Calculated properties

Task: estimate the DFT-PBE result for CsBaICl2 in Pnma.
Answer: V/N 42.3 Å³ per atom

Q: What does r2SCAN+rVV10 give for CsNaP<sub>2</sub>S<sub>6</sub> in No. 5?
A: The V/N is 26.4 Å³ per atom.

Q: What does DFT-r2SCAN give for Hg3O(SO4) in Cm (no spin)?
A: The V/N is 17.3 Å³ per atom.

Q: What does r2SCAN+rVV10 give for Mn(NH<sub>3</sub>)<sub>2</sub>Br<sub>2</sub> in No. 12?
A: The V/N is 12.6 Å³ per atom.

Q: What does DFT-PBE give for Cs<sub>2</sub>KCl in No. 129?
A: The V/N is 83.5 Å³ per atom.

Task: estimate the DFT-r2SCAN result for NaEuPO4 in Ama2.
Answer: V/N 13.3 Å³ per atom

Q: What does DFT-r2SCAN give for BaO<sub>2</sub>H<sub>2</sub>(O<sub>2</sub>) in No. 2?
A: The V/N is 11.7 Å³ per atom.

In the lab, Ba3Er4O9 (R3) shows a volume of 16.76 Å³/atom (diffraction).
Task: estimate the DFT-r2SCAN result for Ba<sub>3</sub>Er<sub>4</sub>O<sub>9</sub> in No. 143.
Answer: V/N 17.0 Å³ per atom

Task: estimate the DFT-r2SCAN result for Hf<sub>3</sub>Ni<sub>2</sub>IrH<sub>3</sub> in No. 2.
Answer: V/N 11.8 Å³ per atom

Q: What does DFT-r2SCAN give for LaIr2P2 in P4/nmm?
A: The V/N is 17.0 Å³ per atom.

Q: What does DFT-PBE give for TmIr3B3 in P63/m?
A: The V/N is 12.9 Å³ per atom.

Q: What does DFT-r2SCAN give for ScK2RbF6 in P21/c, #14?
A: The V/N is 18.1 Å³ per atom.